DFT results

r2SCAN meta-GGA predicts that YRh2Ga2 (Cmme) has a lattice constant a of 5.996 Å, a unit cell dimension b of 5.998 Å and a unit-cell edge length c of 9.863 Å.

r2SCAN meta-GGA predicts that Cd_Sb (3-fold site) in stibnite Sb₂S₃ (1 in 16) has a calculated largest Eg near the Fermi energy of 1.385 eV and a calculated electronic gap between occupied and empty levels of 0.000 eV. When undoped Sb2S3 (Pnma) is measured, the band gap is 1.78 eV (298 K, direct).

BLYP gives ZrNiGe₂ (No. 129) a density of states N(E) averaged over approximately EF ± 0.4 eV of 0.646 states/eV per atom.

HSE06 hybrid DFT predicts that CsRbV₂N₄ (No. 216) (remark: doubtful) has a reciprocal of the direction-averaged inverse hole effective mass of 0.288 m₀.

PBE0 gives Sn_Sc in zircon ScVO₄ (1 in 6) a calculated largest Eg near the Fermi energy of 3.264 eV, a calculated electronic gap between occupied and empty levels of 1.554 eV, a total magnetic moment per cell of 1 μB and a largest on-site spin moment of 0.186 μB. In experiments on undoped ScVO4 (I41/amd), the optical gap is 3.49 eV (77 K, lowest band of the luminescence excitation spectrum).

HISS predicts that Ti₅MoMn₆ (No. 71) has a density of states N(E) averaged over approximately EF ± 0.4 eV of 0.748 states/eV per atom.

r2SCAN meta-GGA predicts that Zr substituting for Ta (site 1 of 2) in MnTa2S4Se2 (P3m1) (1 in 8) (remark: not the ground state) has a density of states N(E) averaged over approximately EF ± 0.4 eV of 0.412 states/eV per atom, a spin polarization near the Fermi level of 15.46 %, a total magnetic moment per cell of 15.15 μB and a largest on-site spin moment of 3.382 μB.

DFT (PBEsol) predicts that BaO2 (Pnma) (remark: doubtful) has a formation energy from the elements of -2.0 eV/atom. As measured, BaO2 (I4/mmm) has a formation enthalpy of -634.3 kJ/mol (single crystal, 298 K).